HfTiSi₄ (F222), point defect Bi(Si) (14-fold site), 1 of 24 replaced | DFT (PBEsol) | electronic DOS in a window of about ±0.4 eV centered on the Fermi energy: 0.324 states/eV per atom
wurtzite HgTe (P63mc) | DFT (PBE) | cell volume per atom: 37.5 Å³ per atom; vs experiment: HgTe (F-43m): volume 33.70 Å³/atom (diffraction)
CoFe(110) surface (Pm3̄m), film 7.9 angstroms in thickness | DFT (PBEsol) | surface energy γ: 2.62 J/m^2
InGaAs₂ (P3m1) | DFT-LDA | cell volume per atom: 25.2 Å³ per atom